Calculated properties

Task: estimate the LDA (VWN) result for petříčekite (CuSe2).
Answer: calculated E_gap 0.00 eV
Experiment gives CuSe2 (phase not stated) a band gap of 0 eV (a metal, no gap).

Task: estimate the PBE0@PBE result for a sheet of BN in P-6m2 (3 layers).
Answer: calculated E_gap 6.45 eV
Measurements on BN (P-6m2) find an optical gap of 5.83 eV (film, 1 layer, UV-vis absorption).

Task: estimate the DFT (PBE) result for a 2D sheet of BiGaS3.
Answer: calculated E_gap 1.39 eV

Q: What does HSE06 hybrid DFT give for a (110)-oriented surface of rock-salt SrO (3.6-Å-thick slab)?
A: The calculated E_gap is 2.80 eV.
In the lab, bulk SrO (Fm-3m) shows a band gap of 6.0 eV.

Q: What does revPBE give for a (010)-oriented surface of GeSi2N4 in P21/m, no. 11 (5.9-Å-thick slab)?
A: The calculated E_gap is 1.73 eV.

Task: estimate the DFT-LDA result for a 2D sheet of NiGaS2BrCl.
Answer: calculated E_gap 0.00 eV

Task: estimate the PBEsol+D3(BJ) result for BiSbSTe2 in R3m, no. 160.
Answer: calculated E_gap 0.16 eV

Task: estimate the HSE06 hybrid DFT result for Sn2Ge2Se2STe in Pm, no. 6 (remark: doubtful: the step to a band edge, which was taken from another method's bands, may not hold here).
Answer: calculated E_gap 0.93 eV

Q: What does rVV10 give for a (110)-oriented surface of HfZrN2 in P4/mmm, no. 123 (9.0-Å-thick slab)?
A: The calculated E_gap is 0.00 eV.

Task: estimate the HSE06@PBE result for the (100) surface of GeSnO4 in Cmmm (9.8 Å film).
Answer: calculated E_gap 1.95 eV

Task: estimate the DFT-LDA result for a (11-20)-oriented surface of Si3CGe2 in P3m1, no. 156 (3.6-Å-thick slab).
Answer: calculated E_gap 0.53 eV

Q: What does PBE0@PBE give for a (110)-oriented surface of Mg2SO in P4/mmm, no. 123 (9.7-Å-thick slab)?
A: The calculated E_gap is 5.17 eV.

Task: estimate the HSE06 hybrid DFT result for a (001)-oriented surface of cubic ScN (6.8-Å-thick slab).
Answer: calculated E_gap 1.17 eV
In the lab, bulk ScN (rock salt, Fm-3m) shows a band gap of 1.2 eV (ARPES).

Task: estimate the r2SCAN meta-GGA result for a (100) thin film of ThCo2As2 (ca. 8 Å thick, in the ordered crystal's own setting, outermost Co sites occupied by Ru).
Answer: calculated E_gap 0.00 eV

Q: What does WC give for a (0001)-oriented surface of Y2O3 in R-3c, no. 167 (5.0-Å-thick slab)?
A: The calculated E_gap is 2.70 eV.
In experiments on bulk Y2O3 (Ia-3), the band gap is 5.6 eV (approximate value).

Task: estimate the PBE0 result for Si.
Answer: calculated E_gap 1.94 eV
In experiments on it, the band gap is 1.12 eV (diamond, 300 K).

Q: What does r2SCAN meta-GGA give for Li2TaNbO6 in R3, no. 146?
A: The calculated E_gap is 4.00 eV.

Q: What does HSE06 hybrid DFT give for a (11-20)-oriented surface of ScAlN2 in P3m1, no. 156 (8.3-Å-thick slab)?
A: The calculated E_gap is 3.13 eV.

Task: estimate the DFT (PBE) result for a (100)-oriented surface of BaCdPF in P4/nmm, no. 129 (6.6-Å-thick slab).
Answer: calculated E_gap 0.86 eV

Task: estimate the revPBE result for the (11-20) surface of CoAg in R-3m (6.8 Å film).
Answer: calculated E_gap 0.00 eV

Q: What does DFT (PBE) give for a (10-10)-oriented surface of Al2InN3 in P-3m1, no. 164 (5.2-Å-thick slab)?
A: The calculated E_gap is 0.00 eV.

Task: estimate the DFT (PBE) result for a (100)-oriented surface of In2Al3P4As in Imm2, no. 44 (6.0-Å-thick slab).
Answer: calculated E_gap 0.52 eV

Q: What does HSE06@PBE give for a (110)-oriented surface of GaP (3.9-Å-thick slab)?
A: The calculated E_gap is 2.62 eV.
When bulk GaP (zinc blende, F-43m) is measured, the band gap is 2.26 eV (indirect).

Task: estimate the HSEsol result for a (110)-oriented surface of chalcopyrite MgSiAs2 (4.2-Å-thick slab).
Answer: calculated E_gap 1.71 eV
In the lab, bulk MgSiAs2 (I-42d) shows a band gap of 1.83 eV.

Task: estimate the rSCAN result for a (001)-oriented surface of AlN in Fm-3m, no. 225 (8.1-Å-thick slab).
Answer: calculated E_gap 3.80 eV
In experiments on bulk AlN (wurtzite, P63mc), the band gap is 6.2 eV (300 K, direct).

Task: estimate the PBE0@PBE result for Mg4Cd4S4Te3Se in Imm2, no. 44.
Answer: calculated E_gap 2.49 eV

Task: estimate the DFT (PBEsol) result for a (111)-oriented surface of vacancy-ordered double perovskite Rb2TiCl6 in Fm-3m, no. 225 (17.1-Å-thick slab).
Answer: calculated E_gap 2.17 eV

Task: estimate the HSE03 result for Li2NbBiO6 in R-3, no. 148.
Answer: calculated E_gap 2.60 eV

Q: What does HSE06@PBE give for a 2D sheet of β-InSe (2 ML)?
A: The calculated E_gap is 1.72 eV.
As measured, InSe (P63/mmc) has a band gap of 1.34 eV (as the energy of the lowest free exciton, at 17 K, by optical absorption, on a single crystal).

Task: estimate the DFT-LDA result for a (11-20)-oriented surface of SrAgCuSi in R3m, no. 160 (6.3-Å-thick slab).
Answer: calculated E_gap 0.00 eV

Task: estimate the LAK result for SrCaPbSnO6 in Cm, no. 8.
Answer: calculated E_gap 1.45 eV

Task: estimate the r2SCAN meta-GGA result for wurtzite CuCl in P63mc.
Answer: calculated E_gap 0.99 eV
When CuCl (F-43m) is measured, the band gap is 3.4 eV (direct).